Simulation summary

DFT-LDA predicts that Hg3Ta (P-6m2, No. 187) has a density of states within about 0.2 eV of the Fermi level of 0.553 states/eV per atom and a mean Fermi velocity of 4.601 10⁵ m/s. r²SCAN gives Al4MnPd2 (R-3m, No. 166) (AFM, alternating (10-11) planes) (remark: doubtful: it includes the strain energy of another functional's geometry) an energy relative to the ferromagnetic start of 6.25 meV per Mn atom. optB88-vdW predicts that AsGa4N2P (P3m1, No. 156) (10% unlike-species pairs, P3m1 ordering) (remark: doubtful: it includes the strain energy of another functional's geometry) has an energy relative to the P3m1 order with 40% unlike pairs of -19.31 meV/atom. HSE gives N8Pb3Si3 (P-6, No. 174) a calculated smallest direct gap of 1.317 eV. GGA-PBEsol predicts that Co13Ir3 (Cmm2, No. 35) has a net magnetic moment of 1.25 μB/atom. GGA-PBEsol predicts that PuPd3C (Pm-3m) has a density of 12.36 g/cm³, a mean distance to the nearest neighbour of 2.306 Å, a lattice constant a of 4.260 Å and a mean distance from the Pd site to its 2 nearest neighbours of 2.130 Å. r²SCAN predicts that 15R-ZnS (R3m) has a volume of 19.6 Å³/atom. In the lab, it shows a volume of 19.85 Å³/atom (15-layer polytype, diffraction). r²SCAN gives Nb3Ir (Pm-3n) a Poisson's ratio (Hill average) of 0.296, a longitudinal speed of sound in a polycrystal of 5.778 km/s, a transverse speed of sound in a polycrystal of 3.109 km/s and an elastic Debye temperature of 401.6 K. As measured, it has a Debye temperature of 409 K (A15). r²SCAN predicts that Pt2Si3 (P6_3/mmc, No. 194) has a lattice constant a of 3.910 Å, a lattice constant c of 12.02 Å, a density of 9.905 g/cm³ and a mean distance to the nearest neighbour of 2.463 Å. Experimentally, Pt2Si3 (P63/mmc) has a = 3.841, c = 11.924 Å (film, X-ray diffraction). rev-vdW-DF2 gives Br2GeY2 (P-3m1, No. 164) (at the lattice parameters of La2GeBr2) a mean distance to the nearest neighbour of 2.990 Å and a mean distance from the Y site to its 6 nearest neighbours of 2.997 Å. MACE-MPA-0+D3(BJ) (machine-learned potential) predicts that Al6AsN2P3 (P3m1, No. 156) has a volume of 17.0 Å³/atom. GGA-PBEsol gives C3Si3N8 (P-6) an elastic constant C13 of 90.84 GPa, an elastic constant C33 of 582.3 GPa, an elastic constant C44 of 130.1 GPa, a Poisson's ratio (Hill average) of 0.252, a Vickers hardness (empirical estimate) of 24.54 GPa and a longitudinal speed of sound in a polycrystal of 12.06 km/s. v2-sregTM predicts that AlLiS2 (R-3m, No. 166) has a mean electron effective mass of 0.55 m_e. DFT-LDA gives Al2As3In2P (Cmmm, No. 65) (at a pressure of 2 GPa) a density of states within about 0.2 eV of the Fermi level of 0.469 states/eV per atom. r²SCAN gives As2BSc4 (I4/mmm, No. 139) a density of 4.103 g/cm³, a mean distance to the nearest neighbour of 2.394 Å, a lattice constant a of 4.435 Å, a lattice constant c of 14.01 Å and a mean distance from the As site to its 9 nearest neighbours of 3.019 Å. PET-OMat-S (machine-learned potential) gives LaLuBi2 (P4/mmm) a lowest optical phonon at the zone centre (negative if imaginary) of 36.20 cm⁻¹.